Simulation summary

Compound; Symmetry; Case; Functional; Remark; Result; experiment
ordered Hf₀.₇₅Ti₀.₂₅Se₂; C2/m, no. 12; -; DFT-LDA; -; formation energy -1.2 eV per atom; -
15R-zinc monosulfide; R3m, no. 160; +1% [11̄00] uniaxial strain; GGA-PBE; -; "energy difference ΔE with respect to the unstrained lattice 0.472 meV/atom; uniaxial tensile stress (negative in compression) 0.886 GPa"; -
alpha-stannous sulfide; -; +1% [001] uniaxial strain, lateral dimensions fixed; rev-vdW-DF2; -; electron band mass 0.20 m_e; unstrained SnS (Pnma): electron mass = 0.45 m_e (density-of-states, approximate)
CuCo₂GaO₄; C2/m, no. 12; +2.4% biaxial (100) strain at constant perpendicular cell length; DFT-LDA; -; "average DOS within approximately ±0.2 eV of the Fermi level 0.312 states/eV per atom; energy difference ΔE with respect to the unstrained lattice 12.83 meV/atom; direction-averaged in-plane stress σ_ip (positive for tension) 8.820 GPa"; -
ordered Zr₀.₅Ti₀.₅O₂; P3̄m1, no. 164; -; MACE-MPA-0 (machine-learned potential); doubtful: it includes the strain energy of another functional's geometry; formation energy -3.1 eV per atom; ZrTiO4 (orthorhombic alpha-PbO2 type, disordered, Pbcn): formation enthalpy = -2015 kJ/mol (powder, 298 K, oxide-melt solution calorimetry with tabulated oxide enthalpies)
ordered WS₀.₅Se₁.₅; P3̄m1, no. 164; -; GFN1-xTB (tight binding); -; V/N 18 Å3/atom; -
Ta₄GaTe₄Se₄; F4̄3m, no. 216; -; r²SCAN; -; formation energy -0.7 eV per atom; -
ordered Nb₀.₅Ta₀.₅C; P4/mmm, no. 123; -; PW91; -; V/N 11 Å3/atom; -